When cubic Na3As (sodium arsenide) [Fm-3m] (-1% [110] uniaxial strain) is calculated with GW (G0W0 from PBE), the theoretical energy band gap is 0.72 eV. We ran RPBE on CuCl [Fm-3m] and found that its theoretical energy band gap is 0.18 eV. In experiments on CuCl (F-43m), the band gap is 3.4 eV (4 K). When tetragonal PbBaZr2O6 (lead barium zirconium oxide) [P4/mmm] (+1% [100] uniaxial strain) is calculated with HSE06, the theoretical energy band gap is 4.55 eV. We ran HSE06@PBE on hexagonal lanthanum oxide [P-3m1] and found that its theoretical energy band gap is 5.79 eV. Experimentally, it has a band gap of 5.4 eV. We ran HSE06@PBE on β-Si3N4 [P63/m] (+1.2% uniaxial strain along [1-100]) and found that its theoretical energy band gap is 5.84 eV. As measured, unstrained Si3N4 (cubic spinel, Fd-3m) has a band gap of 4.8 eV (powder, soft X-ray absorption and emission spectroscopy). When a sheet of SnSe2 is calculated with HSE06, the theoretical energy band gap is 1.47 eV. We ran revTPSS on B2 ruthenium monosilicide and found that its theoretical energy band gap is 0.00 eV. Experimentally, RuSi (P213) has a band gap of 0.26 eV (electrical transport). We ran PBE0 on orthorhombic Sc2In3AlN6 (scandium indium aluminum nitride) [Fmmm] (Fmmm-type order, 67% pairs of dissimilar atoms) and found that its theoretical energy band gap is 2.63 eV. We ran HSE03 on trigonal ZnSnPbCl6 (zinc tin lead chloride) [P312] and found that its theoretical energy band gap is 2.25 eV. When orthorhombic Al3Ga3N4As2 [Amm2] (10 GPa) is calculated with PBEsol, the theoretical energy band gap is 0.00 eV. We ran PBE on orthorhombic Ti2N2O [Cmc21] and found that its theoretical energy band gap is 2.03 eV. We ran GW (G0W0 from PBE) on BaSrHfTiO6 [F-43m] and found that its theoretical energy band gap is 4.04 eV. When thortveitite-type Mg2As2O7 [C2/m] (-1% biaxial strain in the (001) plane) is calculated with PBE0@PBE, the theoretical energy band gap is 5.73 eV. We ran HSE06@PBE on monoclinic Y2ZnZrO6 (yttrium zinc zirconium oxide) [P21/c] and found that its theoretical energy band gap is 5.00 eV. When rutile titanium dioxide (+2% [001] uniaxial strain) is calculated with HSE06, the theoretical energy band gap is 3.28 eV. Experiment gives unstrained TiO2 (rutile, P42/mnm) a band gap of 3.0 eV. We ran PBE+D3(BJ) on rhombohedral Ga2SeS [R3m] and found that its theoretical energy band gap is 1.11 eV. We ran PBEsol0 on monoclinic Sc4AlGaN6 (scandium aluminum gallium nitride) [C2/m] (+2.4% equibiaxial strain in (001)) and found that its theoretical energy band gap is 2.33 eV. We ran PBE on orthorhombic AgZnF3 (silver zinc fluoride) [Cmcm] (16 GPa) and found that its theoretical energy band gap is 1.35 eV. We ran LDA on orthorhombic Sn2ZrTiO6 (tin zirconium titanium oxide) [Amm2] (+0.75% equibiaxial strain in (001)) and found that its theoretical energy band gap is 1.93 eV. When orthorhombic Ag2IBr [Imm2] is calculated with PBE, the theoretical energy band gap is 0.65 eV. We ran LDA (VWN) on cinnabar-type HgSe [P3221] and found that its theoretical energy band gap is 0.60 eV. When HgSe (F-43m) is measured, the band gap is 0.0 eV (zero-gap material). We ran r2SCAN on delafossite-type copper tantalum nitride and found that its theoretical energy band gap is 0.75 eV. In experiments on CuTaN2 (R-3m), the optical gap is 1.5 eV (powder, diffuse reflectance). When monoclinic Sn2ZnO3 (tin zinc oxide) [C2/m] (+2% equibiaxial strain in (001)) is calculated with HSE06@PBE, the theoretical energy band gap is 1.93 eV. When Ru4Ge3Sn [R3] is calculated with GW (G0W0 from PBEsol) (remark: doubtful: the step to a band edge, which was taken from another method's bands, may not hold here), the theoretical energy band gap is 0.22 eV.